compound  space group  system  method  remark  result  observed
PtPd₂Se₆  C2/m  -  r2SCAN+rVV10  -  mean atomic volume 20.1 Å³ per atom  -
YSc2S3  P-3m1  -  DFT (PBEsol)  -  mean atomic volume 18.2 Å³ per atom  -
NbTeSe  P3̄m1  -  HSE06+D3(BJ)  -  calculated bandgap 0.00 eV  -
NiSn4  P3121  -  optB88-vdW  -  average DOS within approximately ±0.4 eV of the Fermi level 0.446 states/eV per atom  -
LiHF₂  R3̄m  -  DFT (PBEsol)  -  B_0 51 GPa  -
WCo₅PtAl  Amm2  -  EAM (force field)  without LO-TO splitting  highest phonon wavenumber at q = 0 (without LO–TO splitting) 330 cm-1  -
Rb2CaMgSb2  P-4m2  -  optB88-vdW  -  Debye temperature (elastic) 172.7 K  -
TiMnPtZn  I-4m2  -  OFR2  -  net magnetic moment μ 0.00 μB/atom  -
NbAu₅  Cmmm  +2% biaxial strain in the (001) plane  r2SCAN meta-GGA  -  mean atomic volume 17.8 Å³ per atom  -
Nb₃Au₂  I4/mmm  -3% uniaxial strain along [001]  OFR2  -  average DOS within approximately ±0.2 eV of the Fermi level 0.636 states/eV per atom; energy difference ΔE with respect to the unstrained lattice 11.23 meV per atom; σ_uniaxial (tensile > 0) -6.971 GPa  -
C6H9GaF3NO  P21/c  -  RS-DDH  -  calculated bandgap 6.50 eV  -
Bi₃SbSeTe₅  R3m  -  r2SCAN+D3(BJ)  -  mean atomic volume 33.3 Å³ per atom  -
NbWB₂  Amm2  -  PBEsol+DMFT  -  maximum dynamically screened moment of a d shell in the paramagnetic state 0.000 μ_B; maximum equal-time d-shell moment 1.678 μ_B  -
Cu₂InBO₄  I4̄  -  SevenNet-0 (machine-learned potential)  -  frequency of the lowest Γ-point optical mode (negative values denote imaginary frequencies) -67.19 cm-1  -
Cu₁₂Ga₃Ge  Fmm2  -0.5% biaxial strain in the (100) plane  r2SCAN meta-GGA  -  maximum first-shell bond length around gallium 2.613 Å; perpendicular strain ε_⊥ along the (100) normal 0.350 %  -
Ba3Sn2O7  Cmmm  -1.6% biaxial strain in the (100) plane  rigid-ion Morse (force field)  doubtful: it relaxed to a cell whose proportions differ from the given one's by over 8%  mean atomic volume 14.7 Å³ per atom  -
wurtzite ZnS  P63mc  started as wurtzite  PET-OMat-S (machine-learned potential)  -  mean atomic volume 20.2 Å³ per atom  volume = 19.81 Å³/atom (diffraction)
L12 FePd₃  -  -2.4% uniaxial strain along [110], other dimensions held  PBEsol+SOC  -  average DOS within approximately ±0.2 eV of the Fermi level 0.904 states/eV per atom; largest local magnetic moment (spin contribution) 3.219 μ_B; largest magnitude of the atomic orbital moment μ_L 0.073 μ_B  unstrained FePd3 (Cu3Au type, Pm-3m): ordered moment = 2.73 μB (for Fe, 300 K, neutron diffraction and magnetization)
MgHf4N5  Immm  -  DFT (PBEsol)  -  mean atomic volume 11.2 Å³ per atom  -
Ag4CuCl5  R3m  +1.6% biaxial strain in the (0001) plane  DFT (PBEsol)  -  calculated minimum direct energy gap 0.283 eV  -
Y2Co2CIn2  C2/m  at 5 GPa  r2SCAN meta-GGA  -  average DOS within approximately ±0.2 eV of the Fermi level 0.563 states/eV per atom  -
rock-salt PuSb  -  -  SevenNet-0 (machine-learned potential)  -  mean atomic volume 30.7 Å³ per atom  volume = 30.15 Å³/atom (diffraction)
MoCo₄Ga₃  P4/mmm  -  r2SCAN meta-GGA  -  enthalpy of formation -0.09 eV per atom  -
Mg2Al  P21/m  -  DFT-LDA  doubtful: it includes the strain energy of another functional's geometry  energy difference ΔE with respect to the C2/c phase 9.83 meV per atom  -